Q: What does PBEsol give for monoclinic ScCu₂GaO₄ (C2/m, no. 12)?
A: The D_calc is 5.372 g/cm^3, the avg. NN distance rNN is 1.883 Å, the lattice parameter along the a axis is 11.53 Å, the b lattice parameter is 3.095 Å, the c-axis lattice parameter is 5.366 Å and the β (conventional cell) is 99.16 deg.

Q: What does PBE give for Ni (Im-3m)?
A: The D_calc is 8.892 g/cm^3, the avg. NN distance rNN is 2.424 Å, the lattice parameter along the a axis is 2.799 Å and the minimum Ni–neighbor distance d_min is 2.424 Å.
Experimentally, Ni (Im-3m) has a = 2.82 Å (film, 3.5 nm, grazing-angle XRD). Experimentally, Ni (fc cubic, Fm-3m) has a density of 8.91 g/cm³ (293 K).

Q: What does PBE give for Sn2CGe (Cm)?
A: The D_calc is 5.960 g/cm^3, the avg. NN distance rNN is 2.341 Å, the lattice parameter along the a axis is 13.11 Å, the b lattice parameter is 3.958 Å, the c-axis lattice parameter is 7.021 Å and the β (conventional cell) is 99.78 deg.

Q: What does PBEsol give for monoclinic Ta₄MoC₅ (C2/m, no. 12)?
A: The D_calc is 13.50 g/cm^3, the avg. NN distance rNN is 2.182 Å, the lattice parameter along the a axis is 10.39 Å, the b lattice parameter is 3.123 Å, the c-axis lattice parameter is 7.669 Å and the β (conventional cell) is 119.6 deg.

Task: estimate the PBE result for orthorhombic VWO₅ (Pmn2₁, no. 31) (spins antiparallel between neighbouring (001) planes).
Answer: D_calc 5.653 g/cm^3 and avg. NN distance rNN 1.791 Å

Task: estimate the PBE result for tetragonal MnWAl₂ (P4/mmm, no. 123).
Answer: D_calc 8.373 g/cm^3, avg. NN distance rNN 2.737 Å, lattice parameter along the a axis 3.875 Å, c-axis lattice parameter 3.866 Å and ⟨dNN⟩ (W site, 8-fold coordination) 2.737 Å

Task: estimate the PBE result for TaNbP2O10 (Pm).
Answer: D_calc 4.320 g/cm^3, avg. NN distance rNN 1.656 Å, lattice parameter along the a axis 4.650 Å, b lattice parameter 3.808 Å, c-axis lattice parameter 10.80 Å and β (conventional cell) 95.01 deg

Q: What does PBE give for trigonal TiSiC₂ (P3m1, no. 156) (P3m1 chemical order, 12% hetero-pairs)?
A: The D_calc is 3.512 g/cm^3, the avg. NN distance rNN is 1.948 Å, the lattice parameter along the a axis is 3.207 Å and the c-axis lattice parameter is 21.22 Å.

Q: What does PBE give for tetragonal ordered SnS₀.₂Te₀.₈ (I4/mmm, no. 139)?
A: The D_calc is 6.003 g/cm^3, the avg. NN distance rNN is 3.068 Å, the lattice parameter along the a axis is 4.470 Å, the c-axis lattice parameter is 31.46 Å and the ⟨dNN⟩ (Sn site, 6-fold coordination) is 3.159 Å.

Task: estimate the PBEsol result for cubic RbPbBr3 (Pm-3m).
Answer: D_calc 4.369 g/cm^3, avg. NN distance rNN 3.179 Å, lattice parameter along the a axis 5.871 Å and ⟨dNN⟩ (Rb site, 12-fold coordination) 4.151 Å

Task: estimate the PBE+D3(BJ) result for monoclinic ZrSnSe₂Te₂ (P2/m, no. 10).
Answer: D_calc 6.064 g/cm^3, avg. NN distance rNN 2.787 Å, b lattice parameter 3.815 Å, c-axis lattice parameter 7.014 Å and ⟨dNN⟩ (Sn site, 6-fold coordination) 2.888 Å

Task: estimate the PBE result for tetragonal La₃MnAl₂O₉ (P4/mmm, no. 123).
Answer: D_calc 6.521 g/cm^3, avg. NN distance rNN 2.068 Å, lattice parameter along the a axis 3.848 Å, c-axis lattice parameter 11.52 Å and ⟨dNN⟩ (Mn site, 6-fold coordination) 1.946 Å

Q: What does r2SCAN give for cubic SbO (Pm-3m, no. 221)?
A: The D_calc is 6.899 g/cm^3, the avg. NN distance rNN is 2.317 Å, the lattice parameter along the a axis is 4.633 Å and the ⟨dNN⟩ (Sb site, 4-fold coordination) is 2.317 Å.

Q: What does PBE give for fluorite titania (Fm-3m, no. 225)?
A: The D_calc is 4.699 g/cm^3, the avg. NN distance rNN is 2.093 Å, the lattice parameter along the a axis is 4.833 Å and the minimum Ti–neighbor distance d_min is 2.093 Å.
Experiment gives TiO2 (rutile, P42/mnm) a density of 4.25 g/cm³.

Task: estimate the LDA result for tetragonal AlSi₂TaO₈ (I-4m2, no. 119).
Answer: D_calc 5.676 g/cm^3, avg. NN distance rNN 1.677 Å, lattice parameter along the a axis 6.219 Å, c-axis lattice parameter 5.931 Å and ⟨dNN⟩ (Al site, 8-fold coordination) 2.090 Å

Q: What does PBEsol give for HgSnSeTe (R3m)?
A: The D_calc is 8.236 g/cm^3, the avg. NN distance rNN is 2.948 Å, the lattice parameter along the a axis is 4.228 Å, the c-axis lattice parameter is 20.55 Å and the ⟨dNN⟩ (Hg site, 6-fold coordination) is 2.976 Å.

Q: What does PBEsol give for tetragonal RuCoB₂ (I-4m2, no. 119)?
A: The D_calc is 8.732 g/cm^3, the avg. NN distance rNN is 1.957 Å, the lattice parameter along the a axis is 2.933 Å, the c-axis lattice parameter is 16.06 Å and the ⟨dNN⟩ (Ru site, 7-fold coordination) is 2.288 Å.

Task: estimate the PBEsol result for Bi2Sc4InGaN8 (Cmmm).
Answer: D_calc 7.402 g/cm^3, avg. NN distance rNN 2.242 Å, lattice parameter along the a axis 6.601 Å, b lattice parameter 9.209 Å, c-axis lattice parameter 6.602 Å and ⟨dNN⟩ (Bi site, 6-fold coordination) 2.370 Å

Q: What does PBEsol give for monoclinic IrBi₂ (P2₁/c, no. 14)?
A: The D_calc is 13.81 g/cm^3, the avg. NN distance rNN is 2.709 Å, the lattice parameter along the a axis is 6.888 Å, the b lattice parameter is 6.805 Å, the c-axis lattice parameter is 6.978 Å and the β (conventional cell) is 116.2 deg.
Experimentally, it has a = 6.901, b = 6.788, c = 6.962 Å (powder, cell quoted from ICSD 424397, on the paper's own axes).

Q: What does LDA give for cubic lanthanum aluminum oxide (ε_biax = +0.75% in the (001) plane)?
A: The D_calc is 6.687 g/cm^3, the avg. NN distance rNN is 2.031 Å, the minimum first-shell coordination distance d_min of La is 2.652 Å, the first-shell La bond distance (max.) is 2.669 Å and the strain component in the direction normal to (001) is -0.528 %.
Measurements on unstrained LaAlO3 (pseudocubic perovskite, R-3c) find a density of 6.51 g/cm³ (single crystal, 298 K).

Q: What does PBE give for tetragonal In₂GaSb₃ (I-4m2, no. 119)?
A: The D_calc is 5.362 g/cm^3, the avg. NN distance rNN is 2.794 Å, the lattice parameter along the a axis is 4.596 Å, the c-axis lattice parameter is 19.49 Å and the ⟨dNN⟩ (Sb site, 4-fold coordination) is 2.815 Å.

Task: estimate the LDA result for cubic ordered Sn₀.₇₅Si₀.₂₅C (P-43m, no. 215) (ε_biax = -1.6% in the (001) plane).
Answer: D_calc 6.519 g/cm^3, avg. NN distance rNN 1.991 Å, minimum first-shell coordination distance d_min of Sn 2.137 Å, first-shell Sn bond distance (max.) 2.141 Å and strain component in the direction normal to (001) 1.417 %

Q: What does r2SCAN give for rhombohedral Hf₃Au₄ (R-3, no. 148)?
A: The D_calc is 16.42 g/cm^3, the avg. NN distance rNN is 2.778 Å, the lattice parameter along the a axis is 12.75 Å, the c-axis lattice parameter is 5.706 Å and the ⟨dNN⟩ (Hf site, 10-fold coordination) is 2.960 Å.

Task: estimate the PBE result for rhombohedral ordered Mg₀.₂Zn₀.₈Se (R3m, no. 160).
Answer: D_calc 4.663 g/cm^3, avg. NN distance rNN 2.491 Å, lattice parameter along the a axis 4.089 Å, c-axis lattice parameter 50.20 Å and ⟨dNN⟩ (Se site, 4-fold coordination) 2.507 Å